orthorhombic Sr<sub>3</sub>SSe<sub>2</sub> (Immm) | GW (G₀W₀@PBEsol) | calculated band gap 3.51 eV
monoclinic AgCNS | DFT-PBEsol | lattice constant a 9.181 Å | lattice constant b 7.817 Å | lattice constant c 7.799 Å | density 3.971 g/cm³ | mean distance to the nearest neighbour 1.524 Å | β of the conventional cell 97.37 °; vs measured: a = 8.774, b = 7.972, c = 8.182 Å (X-ray diffraction, on the paper's own axes), density = 3.746 g/cm³